First-principles data

GGA-PBE run on CrAsS4, sheet, +2.25% biaxial strain in its plane (remark: not the ground state) finished: magnetization M = 0.5 μ_B/atom
GGA-PBEsol run on BaFeO3 in Pm-3m, on the lattice of SrFeO3 finished: magnetization M = 0.7 μ_B/atom [experimental value: unstrained BaFeO3 (cubic perovskite, Pm-3m): saturation moment per atom = 0.7 μB (powder, in a saturating field, magnetisation)]